Within AM05, a neutral Li-on-Ca antisite in LiCaCl3 in R3c (40-atom cell) (remark: doubtful: the moment doesn't fit the electron count, so bands are partly filled on this k-mesh) is found to have a theoretical widest gap near the Fermi level of 5.813 eV and a theoretical gap between filled and empty levels of 0.000 eV.

Within DFT-PBEsol, neutral Al_Si in AlRhRuSi in #216 (32-atom supercell, elemental reference states) is found to have a formation energy of -0.9 eV.

The (110) surface of TiTaNbIr in F-43m (13.4 Å film) was studied in r2SCAN+SOC, where its density of states within about 0.2 eV of the Fermi level equals 0.822 states/eV per atom.

Within DFT-PBEsol, a (11-20) slab of AuV4AsN2 in #187 (d_slab = 6.0 Å) is found to have a density of states within about 0.2 eV of the Fermi level of 0.956 states/eV per atom.

Within DFT (LDA), a (001) slab of BiSn2Ag in #63 (d_slab = 17.1 Å) is found to have a density of states within about 0.2 eV of the Fermi level of 0.478 states/eV per atom.

A (100) slab of NaCsPo in #129 (d_slab = 13.4 Å) was studied in DFT-HSE06, where its ionization energy equals 4.1 eV.

A (010) slab of Zn2Hg2S3Se in #8 (d_slab = 4.0 Å) was studied in DFT-r2SCAN, where its surface energy equals 0.2 J/m².

Within MACE-MPA-0 (machine-learned potential), Y2SrO4 in #227 is found to have a shear modulus (Hill average) of 40.37 GPa, a Young's modulus (Hill average) of 107.3 GPa, an elastic constant C11 of 138.9 GPa, an elastic constant C12 of 88.25 GPa, an elastic constant C44 of 55.19 GPa and a Poisson's ratio (Hill average) of 0.330. Measurements on Y2SrO4 (Pnma) find a shear modulus of 64 GPa (polycrystal, 99% dense, ultrasonic pulse-echo) and a Young's modulus of 162 GPa (polycrystal, 298 K, 98.8% dense, ultrasonic pulse-echo).

Within r2SCAN+rVV10, a neutral Co-on-Nb antisite (next to 3 Co, 9 Cu, 1 Nb and 3 Ta) in TaNbCo2Cu2 in Cm (36-atom cell, from the pure elements) is found to have a formation energy of 0.2 eV.

Within DFT-PBEsol, Sr_Sc in Sc4C3 in #220 (1 out of 16) is found to have a substitution energy of 3.5 eV.

A (110) slab of Cu3YLa2O6 in #12 (d_slab = 10.8 Å) was studied in DFT (LDA) (remark: doubtful: it includes the strain energy of another functional's geometry), where its surface energy equals 0.9 J/m².

A (110) slab of CuHf3 in #123 (d_slab = 11.0 Å) was studied in WC, where its theoretical band gap equals 0.0 eV.

Within DFT (LDA), a (100) slab of Cu3Ni2Y2 in #12 (d_slab = 4.4 Å) is found to have a work function of 3.3 eV.

LiO2Cl in #138 was studied in r2SCAN+D3(BJ), where its volume equals 14 Å³ per atom. As measured, it has a volume of 14.35 Å³/atom (293 K, diffraction).

Within AM05, neutral O_i in TiSi in #63 (24-atom supercell) is found to have a density of states within about 0.4 eV of the Fermi level of 0.489 states/eV per atom.

Within OFR2, Y3As2Bi in P-3m1 is found to have a theoretical band gap of 0.0 eV.

AgAu2Y3CdMg2 in #38 was studied in WC (remark: doubtful: it includes the strain energy of another functional's geometry), where its energy of mixing from Mg3Y3Au2Ag and Cd3Y3Au2Ag in the P-62m structure equals -10.21 meV/atom.

Within DFT-PBEsol, a neutral Co vacancy (next to 9 Co and 3 Pd) in Co3PtPd in R3m (35-atom cell) is found to have a density of states within about 0.4 eV of the Fermi level of 1.096 states/eV per atom, a spin polarisation near the Fermi level of -63.46 %, a net spin moment of the cell of 39.88 μB and a largest spin moment on one atom of 1.920 μB.

A (0001) slab of Pt6Y2P in #166 (d_slab = 5.7 Å) was studied in DFT-PBEsol (remark: doubtful), where its work function equals 5.0 eV.

Within DFT-HSE06, Al3Ni12V2Zr13 in #1 (pair in the close arrangement) (remark: doubtful: it includes the strain energy of another functional's geometry) is found to have an interaction energy of the pair (negative for attraction) of 0.725 eV.

La_Zr in SnZrSe4 in #36 (1 out of 6) was studied in HSE06+D3(BJ), where its theoretical widest gap near the Fermi level equals 0.968 eV and its theoretical gap between filled and empty levels equals 0.000 eV.

Neutral Cu_Pt in CuPtPS2 in #36 (30-atom supercell, elemental reference states) was studied in optPBE-vdW (remark: doubtful: it includes the strain energy of another functional's geometry), where its formation energy equals 1.9 eV.

Within DFT-r2SCAN, a (110) slab of fcc RuH (d_slab = 9.8 Å) is found to have a density of states within about 0.2 eV of the Fermi level of 0.752 states/eV per atom.

SiC2N4 in #224 was studied in DFT-r2SCAN, where its volume equals 21 Å³ per atom.

A neutral Te vacancy (site 1 of 5) in Hg2Zn4SeTe5 in P3m1 (36-atom cell) was studied in revM06, where its theoretical widest gap near the Fermi level equals 2.564 eV and its theoretical gap between filled and empty levels equals 2.564 eV.

In6N3PAs2 in #156 was studied in DFT-HSE06, where its density of states within about 0.4 eV of the Fermi level equals 0.090 states/eV per atom.

Within DFT-r2SCAN, HfTi4C2N3 in C2/m is found to have a shortest distance between two atoms of 2.100 Å.

Mn2VAs in #225 was studied in PBEsol+DMFT, where its largest lasting moment of a d shell in the paramagnet equals 0.122 μB, its largest instantaneous moment of a d shell equals 1.836 μB and its mass enhancement of the quasiparticles equals 1.292.

F_O (1-fold site) in BaH5O3Br in #129 (1 out of 12) was studied in rVV10, where its substitution energy equals 1.5 eV.

Within DFT-PBEsol, Ag_Ni in In2Cu2NiPdZr2 in #115 (1 out of 4) is found to have a density of states within about 0.4 eV of the Fermi level of 0.386 states/eV per atom.

Within r2SCAN+D3(BJ), a (110) slab of MnP-type IrSi in #62 (d_slab = 9.8 Å) is found to have a density of states within about 0.2 eV of the Fermi level of 0.347 states/eV per atom.

Within DFT-r2SCAN, a neutral Mo vacancy in Ta2WMo in F-43m (32-atom cell, from the pure elements) is found to have a formation energy of 4.6 eV.